Crystal  Space group  Case  Theory  Remark  Result  experimental value
Na<sub>2</sub>SrMgBi<sub>2</sub> intermetallic  P-4m2  -  LDA  doubtful: the gap is so narrow that the bands may be crossed or inverted  theoretical lowest direct bandgap 0.325 eV  -
Hf<sub>2</sub>Cl<sub>4</sub>I<sub>3</sub>Br  P1  -  rVV10  -  cell volume per atom 33.3 Å³ per atom  -
strontium arsenide Sr<sub>3</sub>As<sub>2</sub>  P-3m1  -  r2SCAN  doubtful: it relaxed to a cell whose proportions differ from the given one's by over 8%  effective mass of electrons 0.60 m₀  -
ZrHf<sub>2</sub>S<sub>4</sub>Te<sub>2</sub>  P3m1  at 2 GPa  SCAN+rVV10  -  DOS within ~0.2 eV of E<sub>F</sub> 0.235 states/eV per atom  -
Ba<sub>5</sub>Sb<sub>2</sub>OS  P4/mmm  -  PBEsol  -  m<sub>h</sub>* (harmonic average over directions) 0.211 m₀; arithmetic mean of the Voigt and Reuss shear moduli 22.05 GPa; Hill-averaged Young's modulus 55.56 GPa; elastic constant C<sub>11</sub> 73.72 GPa; elastic constant C<sub>12</sub> 19.52 GPa  -
gold zinc aluminum telluride AuZn<sub>2</sub>AlTe<sub>4</sub>  I-42m  -  optPBE-vdW  -  heat of formation -0.38 eV per atom  -
Cs2NaInBr4  P2/m  -  HSE06  -  cell volume per atom 40.4 Å³ per atom  -
H<sub>4</sub>SnP<sub>2</sub>F<sub>2</sub>  C2/m  -3% biaxial strain in the (001) plane, other dimensions held  HSE06+D3(BJ)  without LO-TO splitting  highest Γ-point phonon frequency 2538 1/cm  -
SnTeS<sub>4</sub>  P2/m  -  rVV10  -  lowest Γ-point phonon frequency excluding acoustic modes (imaginary reported as negative) 62.65 1/cm  -
Cs<sub>2</sub>K<sub>2</sub>BeBi<sub>2</sub> intermetallic  R-3m  -  PBEsol  -  m<sub>h</sub>* (harmonic average over directions) 1.165 m₀; arithmetic mean of the Voigt and Reuss shear moduli 2.75 GPa; Hill-averaged Young's modulus 7.65 GPa; elastic constant C<sub>11</sub> 18.39 GPa; elastic constant C<sub>12</sub> 7.33 GPa  -
V4Ir6AlIn  I4/mmm  -  mBEEF  -  cell volume per atom 13.8 Å³ per atom  -
Sn<sub>4</sub>Ge<sub>7</sub>Si  P3m1  -1% biaxial strain in the (0001) plane  MACE-MPA-0 (machine-learned potential)  -  lowest Γ-point phonon frequency excluding acoustic modes (imaginary reported as negative) 29.44 1/cm  -
strontium bismuth oxide Sr<sub>2</sub>Bi<sub>2</sub>O<sub>7</sub>  Imma  -  MACE-MPA-0 (machine-learned potential)  -  bulk modulus B 88 GPa  -
calcium cadmium oxide Ca<sub>2</sub>CdO<sub>3</sub>  P-3m1  on the lattice of Ca2MgO3  LDA  -  static dielectric constant κ 11.9  -
chalcopyrite ZnSiSb<sub>2</sub>  -  -  HSE06  without LO-TO splitting  highest Γ-point phonon frequency 351 1/cm  -
WScMg<sub>2</sub>S<sub>3</sub>O<sub>3</sub>  P1  -  PET-OMAD-S (machine-learned potential)  -  arithmetic mean of the Voigt and Reuss shear moduli 37.55 GPa; Hill-averaged Young's modulus 99.42 GPa; highest Γ-point phonon frequency of the simulation cell 867.0 1/cm; alloy formation enthalpy from the R3 parent compounds Mg<sub>2</sub>ScWO<sub>6</sub> and Mg<sub>2</sub>ScWS<sub>6</sub> 73.27 meV atom⁻¹; isotropic Poisson ratio (VRH) 0.324; isotropic aggregate V<sub>P</sub> 5.656 km/s  -
hafnium scandium titanium arsenide Hf<sub>3</sub>ScTi<sub>4</sub>As<sub>4</sub>  I4mm  on the lattice of Hf3ScTi4P4  HSE06  -  theoretical E<sub>gap</sub> 0.00 eV  -
Sb<sub>2</sub>Se<sub>2</sub>Te  R3m  -2% uniaxial strain along [0001]  rVV10  -  strain-induced change in total energy 1.358 meV atom⁻¹; tension-positive uniaxial stress -0.730 GPa  -
Ti<sub>4</sub>PtZn intermetallic  P4/mmm  -  PBEsol  -  in-plane ρλ product 9.454 10⁻¹⁶ Ω m²; out-of-plane (c-axis) ρλ product 22.72 10⁻¹⁶ Ω m²; isotropic Poisson ratio (VRH) 0.307; isotropic aggregate V<sub>P</sub> 5.352 km/s; transverse sound velocity v<sub>t</sub> of the polycrystalline aggregate 2.826 km/s; Debye temperature (elastic) 376.4 K  -
Ni3S2  R32  -  HSE06  -  cell volume per atom 13.1 Å³ per atom  volume = 13.50 Å³/atom (diffraction)
Mn<sub>2</sub>CoIn intermetallic  F-43m  -1.5% biaxial strain in the (111) plane, other dimensions held  PBEsol  not the ground state; without LO-TO splitting  highest Γ-point phonon frequency 269 1/cm  -
Ti<sub>4</sub>NiCu intermetallic  P4/mmm  -  LDA  -  DOS within ~0.2 eV of E<sub>F</sub> 0.651 states/eV per atom  -
potassium rhodium selenide KRhSe<sub>2</sub>  P-3m1  on the lattice of KRhS2  PBEsol  -  lowest Γ-point phonon frequency excluding acoustic modes (imaginary reported as negative) 134.0 1/cm  -
MgCdPt2In2  P-4m2  -  PET-OMAD-S (machine-learned potential)  without LO-TO splitting  highest Γ-point phonon frequency 235 1/cm  -